Calculated properties

According to DFT-PBE, InAl₅P₆ in Cm, #8 (remark: doubtful) has an average electron effective mass of 0.35 m₀.

At the DFT-r2SCAN level, PbTiO₃ (PTO) in R3m, #160 shows a ΔHf of -2.60 eV per atom. In experiments on PbTiO3 (P4mm), the formation enthalpy is -1191 kJ/mol, or -2.468 eV/atom (single crystal, 298 K, Knudsen effusion mass spectrometry with DSC heat capacities).